{"formula": "SrAl4O7 (strontium dialuminate)", "sg": "C2/c", "xc": "M05-2X", "calculated maximum bandgap in the neighbourhood of the Fermi energy [eV]": 8.708, "calculated electronic gap between occupied and empty levels [eV]": 8.708, "experiment": "SrAl4O7 (C2/c): optical gap 5.11 eV (powder, doped with 15% Dy3+, combustion synthesis, UV absorption)"}
{"formula": "Mg3MnO4", "sg": "Cmmm", "case": "neutral point defect Va_Mg (site 2 of 2), 32-atom cell", "xc": "HSE", "remark": "doubtful", "calculated maximum bandgap in the neighbourhood of the Fermi energy [eV]": 2.139}
{"formula": "Al2NP", "sg": "Pmn21", "case": "neutral point defect N_i, 32-atom cell", "xc": "HSE", "calculated maximum bandgap in the neighbourhood of the Fermi energy [eV]": 0.772, "calculated electronic gap between occupied and empty levels [eV]": 0.000}
{"formula": "Zr3S2Se4", "case": "neutral point defect Va_Zr (next to 4 S and 2 Se) in a sheet, 27-atom cell", "xc": "HISS", "calculated maximum bandgap in the neighbourhood of the Fermi energy [eV]": 2.563, "calculated electronic gap between occupied and empty levels [eV]": 2.563}
{"formula": "Cd5ZnS6", "sg": "P31m", "case": "point defect N_S (site 1 of 3), 1 in 18", "xc": "HSE", "calculated maximum bandgap in the neighbourhood of the Fermi energy [eV]": 1.930, "calculated electronic gap between occupied and empty levels [eV]": 0.000}
{"formula": "SiO2 (silica)", "sg": "I-42d", "case": "point defect Fe_Si, 6.25% Fe", "xc": "r2SCANh", "calculated maximum bandgap in the neighbourhood of the Fermi energy [eV]": 2.386, "calculated electronic gap between occupied and empty levels [eV]": 1.988, "total spin magnetic moment of the cell [μB]": 4, "largest local spin magnetic moment μ_spin [μB]": 3.195, "experiment": "undoped SiO2 (phase not stated): band gap 9.1 eV (298 K)"}
{"formula": "ordered MoS0.5Te1.5", "sg": "Pmm2", "case": "neutral point defect Va_Mo (site 2 of 4), 24-atom cell", "xc": "CAM-B3LYP", "remark": "doubtful", "calculated maximum bandgap in the neighbourhood of the Fermi energy [eV]": 2.017, "calculated electronic gap between occupied and empty levels [eV]": 2.017}
{"formula": "stannite Cu2ZnSiTe4", "sg": "I-42m", "case": "point defect Co_Zn, 1 in 4", "xc": "TPSSh", "calculated maximum bandgap in the neighbourhood of the Fermi energy [eV]": 0.656, "calculated electronic gap between occupied and empty levels [eV]": 0.656, "total spin magnetic moment of the cell [μB]": 3, "largest local spin magnetic moment μ_spin [μB]": 2.305, "experiment": "undoped Cu2ZnSiTe4 (tetragonal, I-42m): band gap 1.47 eV"}
{"formula": "ZnAl2O4 spinel", "sg": "Fd-3m", "case": "Se substituting for Zn, 1 in 4", "xc": "CAM-B3LYP", "calculated maximum bandgap in the neighbourhood of the Fermi energy [eV]": 6.665, "calculated electronic gap between occupied and empty levels [eV]": 6.665}
{"formula": "AlSCl", "sg": "P21/m", "case": "neutral point defect Va_Cl, 48-atom cell", "xc": "RS-DDH", "calculated maximum bandgap in the neighbourhood of the Fermi energy [eV]": 3.369, "calculated electronic gap between occupied and empty levels [eV]": 3.369, "total spin magnetic moment of the cell [μB]": 1, "largest local spin magnetic moment μ_spin [μB]": 0.290}
{"formula": "LuVO4 (lutetium orthovanadate)", "sg": "C2/c", "case": "point defect Ga_V, 1 in 4", "xc": "r²SCAN", "calculated maximum bandgap in the neighbourhood of the Fermi energy [eV]": 2.063, "calculated electronic gap between occupied and empty levels [eV]": 0.237, "experiment": "undoped LuVO4 (I41/amd): band gap 3.87 eV (luminescence excitation spectra)"}
{"formula": "Dion–Jacobson layered perovskite CsBiNb2O7", "case": "point defect P_O (site 4 of 4), 1 in 28", "xc": "LC-ωPBE", "calculated maximum bandgap in the neighbourhood of the Fermi energy [eV]": 6.455, "calculated electronic gap between occupied and empty levels [eV]": 6.455, "total spin magnetic moment of the cell [μB]": 1, "largest local spin magnetic moment μ_spin [μB]": 0.344}